First-principles data

formula & space group & case & method & remark & result & expt. \\
\hline
PbS2 & I4/mcm, #140 & at the lattice parameters of PbSe2 & MACE-MPA-0 (machine-learned potential) & without LO-TO splitting & top zone-centre optical mode 436 1/cm & - \\
1T-SnSe2 & - & - & DFT-LDA & - & mean atomic volume 24.4 Å³ per atom & volume 25.64 Å³/atom (diffraction) \\
GaTaO4 & F-43m, #216 & - & optB86b-vdW & doubtful & hole effective mass mh* harmonically averaged over directions 3.481 mₑ & - \\
cubic Rb2Se & - & - & GLLB-SC & - & calculated band-gap energy 5.03 eV & - \\